Q: What does optB88-vdW give for rocksalt gadolinium(III) nitride?
A: The volume is 15.4 Å³ per atom.
Experimentally, it has a volume of 15.62 Å³/atom (diffraction).

Q: What does DFT-PBEsol give for antifluorite dirubidium sulfide (Fm-3m)?
A: The volume is 37.6 Å³ per atom.
Experimentally, Rb2S (Fm-3m) has a volume of 37.31 Å³/atom (diffraction).

Q: What does optB88-vdW give for A15 IrV3?
A: The longitudinal speed of sound is 6.16 km/s, the transverse speed of sound is 3.35 km/s and the Debye temperature is 465 K.
Experimentally, it has a Debye temperature of 445 K (calorimetric, specific heat).

Q: What does r2SCAN0 give for BaSn2S5 (Pccn)?
A: The computed least direct gap is 3.67 eV.